| crystal | symmetry | theory | remark | result | expt. |
|---|---|---|---|---|---|
| Fe2BaSe3 | Pm, no. 6 | r2SCAN+rVV10 | - | band gap pressure coefficient -89.0 meV/GPa; calculated dE_g/d ln V 3.26 eV; calculated derivative of the smallest direct gap with respect to ln V 2.87 eV; normalized volume derivative of the magnetic moment, (V/M)(dM/dV) 0.20; hydrostatic bulk modulus 36.6 GPa | Fe2BaSe3 (Pnma): bulk modulus 33 GPa (powder, synchrotron X-ray diffraction in a diamond anvil cell with helium) |
| RhTi | P4/mmm, no. 123 | r²SCAN | - | hyperbolic bandwidth 0.00 eV; avg. Im ε_inter for λ from 800 to 2500 nm 32 | - |
| Hf6CrSb2 | P-62m | r²SCAN | - | average partial charge on hafnium by Bader partitioning 0.90 e; average partial charge on chromium by Bader partitioning -1.71 e; average partial charge on antimony by Bader partitioning -1.84 e | - |
| Al2Ag4Sr3 | C2/m, no. 12 | r²SCAN | - | (ρλ)_max (worst transport axis) 40.2 ×10⁻¹⁶ Ω m² | - |
| BiPt4Pd2 | C2/m, no. 12 | r²SCAN | - | Vzz(Pd) 3.88 ×10²¹ V/m²; asymmetry parameter η of the Pd EFG tensor 0.89; Pd quadrupolar coupling constant CQ (absolute value) 61.9 MHz; highest nuclear quadrupole resonance frequency of palladium 16.7 MHz; Vzz(Bi) 19.9 ×10²¹ V/m²; asymmetry parameter η of the Bi EFG tensor 0.53 | - |
| Ga3AuPt4Ca2 | P-4m2, no. 115 | r²SCAN | - | imaginary part of the interband dielectric function at 0.5 eV 66; imaginary part of the interband dielectric function at 0.75 eV 50; imaginary part of the interband dielectric function at 1 eV 37; imaginary part of the interband dielectric function at 1.25 eV 30; imaginary part of the interband dielectric function at 1.5 eV 23; imaginary part of the interband dielectric function at 2 eV 16 | - |
| BaCuCrSe3 | P21/m | r²SCAN | - | Vzz(Ba) -5.73 ×10²¹ V/m²; asymmetry parameter η of the Ba EFG tensor 0.05; Ba quadrupolar coupling constant CQ (absolute value) 32.7 MHz; highest nuclear quadrupole resonance frequency of barium 16.4 MHz; Vzz(Cu) -0.94 ×10²¹ V/m²; asymmetry parameter η of the Cu EFG tensor 0.85 | - |
| Ti2HfBa3O9 | P-3m1, no. 164 | r²SCAN | - | Ti quadrupolar coupling constant CQ (absolute value) 0.516 MHz; highest nuclear quadrupole resonance frequency of titanium 0.111 MHz | - |
| Fe2RbCl6 | C2, no. 5 | r2SCAN+U+rVV10 | - | E_form -1.3 eV atom⁻¹ | - |
| ZnTl2RbCl5 | I4/mcm, no. 140 | r2SCAN+rVV10 | - | in-plane (ab) electron effective mass 0.51 m0; c-axis electron effective mass 1.5 m0 | - |
| Al7Pd4Sr3 | C2/m, no. 12 | r²SCAN | - | elastic tensor component C44 43.5 GPa; elastic tensor component C55 39.3 GPa; elastic tensor component C66 38.9 GPa; elastic tensor component C15 15.9 GPa; elastic tensor component C25 8.8 GPa; elastic tensor component C35 11.4 GPa | - |
| CuCaLi3N2 | Imma, no. 74 | r2SCAN shifted to the HSE06 gap | - | calculated absorption onset energy minus bandgap 0.19 eV; lowest photon energy with direct absorption coefficient α_dir ≥ 10 μm⁻¹ 1.49 eV; α_dir(589 nm) 9.0 per μm; ideal PCE at 0.5 μm absorber thickness (direct transitions only) 26.4 % | - |
| D03 Mg3La | - | r²SCAN | - | unscreened plasma frequency 4.13 eV; r.m.s. Fermi speed 6.02 ×10⁵ m/s; bulk resistivity × electron mean free path 17.5 ×10⁻¹⁶ Ω m² | - |
| Zn5CoZr6 | Immm, no. 71 | r²SCAN | - | mean Bader atomic volume of zirconium 16.5 Å3; mean Bader atomic volume of cobalt 19.6 Å3; mean Bader atomic volume of zinc 19.7 Å3 | - |
| C26H36N2O6P2 | P-1, no. 2 | r2SCAN+rVV10 | - | mean Bader atomic volume of carbon 9.3 Å3; mean Bader atomic volume of hydrogen 6.6 Å3; mean Bader atomic volume of phosphorus 3.1 Å3; mean Bader atomic volume of oxygen 16.6 Å3; mean Bader atomic volume of nitrogen 12.1 Å3 | - |
| TiWSi | Pnma | r²SCAN | - | average partial charge on titanium by Bader partitioning 1.34 e; average partial charge on tungsten by Bader partitioning -0.25 e; average partial charge on silicon by Bader partitioning -1.08 e | - |
| TiGeMoO6 | P-31c, no. 163 | r2SCAN+U | - | E_form -2.3 eV atom⁻¹ | - |
| WZn2MgN4 | I-42m, no. 121 | r2SCAN shifted to the HSE06 gap | - | ordinary refractive index at 589 nm 2.45; refractive index along the c axis at 589 nm 2.56 | - |
| HfGa5Y3O14 | P321, no. 150 | r²SCAN | - | elastic tensor component C11 187 GPa; elastic tensor component C12 120 GPa; elastic tensor component C13 104 GPa; elastic tensor component C33 309 GPa; elastic tensor component C44 24.3 GPa; elastic tensor component C14 -4.8 GPa | - |
| Nb5MgO8 | P4/m, no. 83 | r²SCAN | elastically unstable | elastic tensor component C16 -14.5 GPa | - |
| Al5Ag7Ca | Imm2, no. 44 | r²SCAN | - | imaginary part of the interband dielectric function at 3 eV 10; imaginary part of the interband dielectric function at 5 eV 4.4 | - |
| ZnCuS2 | P-4m2, no. 115 | r²SCAN | - | imaginary part of the interband dielectric function at 3 eV 0.31; imaginary part of the interband dielectric function at 5 eV 2.4 | - |
| Pb2MnAlS5 | Cmc21 | r²SCAN | - | Al quadrupolar coupling constant CQ (absolute value) 2.87 MHz; highest nuclear quadrupole resonance frequency of aluminum 0.798 MHz | - |
| Sr4CaY3Te8 | R-3m | r2SCAN+rVV10 | - | average partial charge on strontium by Bader partitioning 1.41 e; average partial charge on calcium by Bader partitioning 1.43 e; average partial charge on yttrium by Bader partitioning 1.73 e; average partial charge on tellurium by Bader partitioning -1.53 e | - |
| Sn2Au2La | P2_1/m, no. 11 | r²SCAN | - | per-atom electron population of the occupied La(5d) states 2.1; La 5d-band center vs. EF (occupied states) -2.42 eV; per-atom electron population of the occupied La(4f) states 0.2; La 4f-band center vs. EF (occupied states) -1.58 eV; per-atom electron population of the occupied Au(5d) states 9.6; Au 5d-band center vs. EF (occupied states) -5.17 eV | - |
| FeLa2TlO6 | P2_1/c, no. 14 | r2SCAN+U | - | V/N 14 Å³/atom | - |
| Mn5Mo | F-43m, no. 216 | r²SCAN | - | C_abs/V of a small sphere in water (400–700 nm) 9.6 μm²/μm³; C_abs/V of a small sphere in water (700–1350 nm) 2.7 μm²/μm³ | - |
| Al3Ag2Sr2 | C2/m, no. 12 | r²SCAN | - | ε1 at 633 nm -5.9; imaginary part of the dielectric constant at a wavelength of 633 nm 18 | - |
| In8IrSr2 | P4/mmm, no. 123 | r²SCAN | - | ε1 at 633 nm -19; imaginary part of the dielectric constant at a wavelength of 633 nm 24 | - |
| Ir7Ca3B2 | R-3m, no. 166 | r²SCAN | - | imaginary part of the interband dielectric function at 0.5 eV 90; imaginary part of the interband dielectric function at 0.75 eV 68; imaginary part of the interband dielectric function at 1 eV 68; imaginary part of the interband dielectric function at 1.25 eV 61; imaginary part of the interband dielectric function at 1.5 eV 46; imaginary part of the interband dielectric function at 2 eV 25 | - |
| VAl2Sr3O9 | P-3m1, no. 164 | r²SCAN | - | magnetic moment 0.0 Bohr magnetons per atom | - |
| BaMo3B4O12 | C2, no. 5 | r2SCAN+U | - | magnetic moment 0.0 Bohr magnetons per atom | - |